DFT-HSE06 predicts that Pd<sub>2</sub>MgNiO<sub>4</sub> (C2/m) has a magnetization M of 0.1 μ_B/atom. GLLB-SC gives CdZn<sub>5</sub>S<sub>3</sub>Se<sub>3</sub> (Cm) (+3% (100) biaxial strain) a directionally averaged hole effective mass (harmonic mean) of 0.431 m₀. Vashishta (force field) gives 4H-silicon carbide (P6<sub>3</sub>mc) ([1-100] axis strained uniaxially by +0.8%) a strain-induced change in total energy of 0.688 meV per atom and a uniaxial stress (tension positive) of 2.647 GPa. DFT-r2SCAN predicts that D023 zirconium trialuminide has an atomic volume of 17 Å^3/atom. Experiment gives it a volume of 17.28 Å³/atom (diffraction). GW (G0W0@PBEsol) gives Ca<sub>2</sub>BiCl (P3m1) a theoretical minimum direct band gap of 1.509 eV. DFT-PBE gives Li<sub>8</sub>VO<sub>6</sub> (R-3) (+1.5% (0001) biaxial strain) (remark: doubtful: the average over energy may be far from the value at the Fermi level itself, and can even change the other way) an average DOS within approximately ±0.4 eV of the Fermi level of 0.225 states/eV per atom. DFT (LDA) predicts that Ta<sub>5</sub>As<sub>4</sub> (I4/m) has an average DOS within approximately ±0.2 eV of the Fermi level of 0.370 states/eV per atom. PBE+U gives Rb<sub>4</sub>Cu<sub>3</sub>VF<sub>12</sub> (I4/mmm) a magnetization M of 0.1 μ_B/atom. GFN1-xTB (tight binding) gives GeSi<sub>5</sub> (P2/m) (P = 1 GPa) (remark: without LO-TO splitting) an ω<sub>max</sub>(Γ) of 455 1/cm. DFT-PBEsol predicts that SmY (P6<sub>3</sub>/mmc) (remark: not the ground state) has a magnetization M of 3.3 μ_B/atom. PBE+D3(BJ) predicts that NbPt<sub>2</sub>SeTe<sub>5</sub> (P3m1) has an enthalpy of formation of -0.4 eV per atom. DFT-r2SCAN predicts that Na3BiNi2O6 (C2/m) has a magnetization M of 0.3 μ_B/atom. DFT (LDA) gives 1T-titanium diselenide (P-3m1) (-1.5% (0001) biaxial strain) an average DOS within approximately ±0.2 eV of the Fermi level of 0.337 states/eV per atom, a ⟨v<sub>F</sub>⟩ of 4.550 10⁵ m/s, a strain-induced change in total energy of 4.224 meV per atom and a half-trace of the in-plane stress tensor (compression negative) of -2.258 GPa. DFT-r2SCAN predicts that AlIn<sub>2</sub>GaAs<sub>4</sub> (P-42m) ([001] axis strained uniaxially by +0.8%) has a lowest ω<sub>opt</sub>(Γ) (< 0 if imaginary) of 56.67 1/cm. PET-MAD-S 1.6+D3(BJ) (machine-learned potential) predicts that Al2Se2ClBr (Pmm2) (+1.2% biaxial strain in the (001) plane) has an atomic volume of 23 Å^3/atom. vdW-DF-cx gives MoReSe<sub>4</sub> (P-6m2) a magnetization M of 0.0 μ_B/atom. PET-OMat-S (machine-learned potential) gives TaNb<sub>3</sub>N<sub>4</sub> (Pmm2) (+3% (001) biaxial strain) an atomic volume of 12 Å^3/atom. DFT-PBE predicts that RbNiP3O9 (R3) has an enthalpy of formation of -2.0 eV per atom. DFT-PBEsol predicts that CaZn2PAs (P3m1) has an enthalpy of formation of -0.7 eV per atom. MACE-MPA-0 (machine-learned potential) predicts that Na<sub>3</sub>AgO (Pm-3m) (-2.4% (001) biaxial strain) has an atomic volume of 20 Å^3/atom. DFT-PBE gives tetra-auricupride (AuCu) an a-axis lattice constant of 2.832 Å, a c lattice constant of 3.742 Å, a calculated density of 14.42 g/cm³ and an avg. NN distance r<sub>NN</sub> of 2.740 Å. In the lab, AuCu (P4/mmm) shows a = 2.8, c = 3.67 Å (diffraction). In the lab, AuCu (tetra-auricupride, P4/mmm) shows a density of 15.03 g/cm³. PET-MAD-S 1.6 (machine-learned potential) predicts that Li<sub>4</sub>PbSe<sub>2</sub>I<sub>2</sub> (P4/mmm) has a bulk modulus K of 25 GPa. LAK gives SnSiC<sub>2</sub> (R3m) a theoretical E<sub>g</sub> of 1.7 eV. DFT-r2SCAN gives δ-TiH2 (Fm-3m) (-1.2% uniaxial strain along [111]) an a-axis lattice constant of 4.415 Å, a calculated density of 3.851 g/cm³, an avg. NN distance r<sub>NN</sub> of 1.900 Å, a d<sub>min</sub>(Ti–first shell) of 1.900 Å, a maximum first-shell bond length around titanium of 1.916 Å and an average transverse strain of 0.783 %. In experiments on unstrained TiH2 (Fm-3m), a = 4.453 Å (powder, 295 K, X-ray diffraction). In experiments on unstrained TiH2 (fcc, Fm-3m), the density is 3.752 g/cm³.